| Crystal | Method | Volume [Å³ per atom] | measured |
|---|---|---|---|
| α-NaFeO2-type KBiSe2 | r²SCAN+D4 | 30.2 | volume = 30.22 Å³/atom (298 K, diffraction) |